First-principles data

At the hybrid DFT (HSE06) level, Ag8Pb in I4/mmm (remark: doubtful) shows an average DOS within approximately ±0.2 eV of the Fermi level of 0.196 states/eV per atom.
At the hybrid DFT (HSE06) level, SrLaCuS3 in Cmcm (+0.8% uniaxial strain along [010]) shows a calculated bandgap of 2.34 eV. In the lab, unstrained SrLaCuS3 (alloy, Pnma) shows a band gap of 1.86 eV (diffuse reflectance).
According to DFT-PBEsol, ordered Sr0.5Ca0.5CuAs in P-3m1, no. 164 (+0.75% uniaxial strain parallel to [0001]) has an average DOS within approximately ±0.2 eV of the Fermi level of 0.129 states/eV per atom, a total energy per atom referenced to zero strain of 0.146 meV atom⁻¹ and a σ_uniaxial (tensile > 0) of 0.552 GPa.
According to r2SCAN+D3(BJ), AuCoCl3 in Cmc21 has a conduction-band effective mass of 2.15 m0.
According to WC, Cu2SnS2Te in Imm2, no. 44 has a K0 of 65 GPa.
At the DFT (r2SCAN) level, YNi2 in Fd-3m, no. 227 shows a formation enthalpy of -0.39 eV per atom.
At the hybrid DFT (HSE06) level, La2ZrN2Se2 in I4/mmm, no. 139 shows an atomic volume of 20.1 Å³ per atom.
At the PBEsol0+SOC level, K2TiWN4 in I-4, no. 82 (remark: without LO-TO splitting) shows a highest phonon wavenumber at q = 0 (without LO–TO splitting) of 1086 1/cm.
According to SevenNet-l3i5 (machine-learned potential), ordered In0.6Al0.4P0.8Sb0.2 in R3m, no. 160 has a K0 of 62 GPa.
At the PBEsol+DMFT level, RuSiO4 in Cmmm, no. 65 shows a maximum dynamically screened moment of a d shell in the paramagnetic state of 0.895 μB, a largest unscreened (instantaneous) d-shell local moment of 1.741 μB and a mass enhancement factor of 2.139.
At the DFT (r2SCAN) level, ordered Cu2NiSi0.5Ge0.5O5 in Cm, no. 8 (+0.75% uniaxial strain parallel to [001]) shows an atomic volume of 11.5 Å³ per atom.
At the TASK level, ordered NiPdGe0.5Si0.5 in P4/mmm, no. 123 shows an average DOS within approximately ±0.4 eV of the Fermi level of 0.446 states/eV per atom.
According to DFT (r2SCAN), Y2C electride in R-3m has an average DOS within approximately ±0.2 eV of the Fermi level of 0.760 states/eV per atom and a mean carrier speed at the Fermi energy of 2.259 10⁵ m/s.
According to mBEEF, InPbTe2 in P4/mmm, no. 123 (at the lattice parameters of InGeTe2) has an average DOS within approximately ±0.2 eV of the Fermi level of 0.356 states/eV per atom and a mean carrier speed at the Fermi energy of 6.791 10⁵ m/s.
At the r2SCAN+rVV10 level, InSnCrH6 in P-6m2, no. 187 shows a net spin moment of 0.11 μ_B/atom.
According to DFT (LDA), MnPtNiSn in F-43m, no. 216 (4 GPa) has a net spin moment of 0.98 μ_B/atom.